First-principles data

BaCaCu₂Si₂ (space group P3̄m1) / r²SCAN+SOC / volume: 22.5 Å³ per atom
GaAl₃PAs₃ (space group Cm), -1% biaxial strain in the (010) plane / vdW-DF2 / volume: 24.3 Å³ per atom
CdZn₃O₄ (space group R3m), at 3 GPa / DFT (PBEsol) / volume: 12.5 Å³ per atom
Rb₂CsNbO₄ (space group I4̄2m) / DFT (PBEsol) / volume: 24.5 Å³ per atom
YTeBr (space group Pmmn), +1% biaxial strain in the (001) plane / r²SCAN+rVV10 / volume: 35.3 Å³ per atom
TiB2 (space group I41/amd) / MACE-MPA-0 (machine-learned potential) / volume: 8.4 Å³ per atom; vs measured: TiB2 (P6/mmm): volume = 8.55 Å³/atom (diffraction)
Cs₄TlF₅ (space group I4) / WC / volume: 25.4 Å³ per atom
Ti₂VSi₃ (space group Amm2) / PET-OMat-S (machine-learned potential) / volume: 14.1 Å³ per atom
Bi₂S₂BrI (space group Pmm2) / r²SCAN+D3(BJ) / volume: 33.0 Å³ per atom
GaAl₃N₄ (space group I4̄2m) / DFT-LDA / volume: 10.6 Å³ per atom
In₂Al₂N₃As (space group Pm), -3% biaxial strain in the (001) plane / hybrid DFT (HSE06) / volume: 14.7 Å³ per atom
Hf3TiC2N2 (space group Pmm2) / BEEF-vdW / volume: 11.7 Å³ per atom